How well do first-principles methods describe C3H10CaCl2N2O4 (P-1)?

Volume: experiment: 11.55 Å³/atom (293 K, diffraction) | calculated: r²SCAN+rVV10 10.85 Å³/atom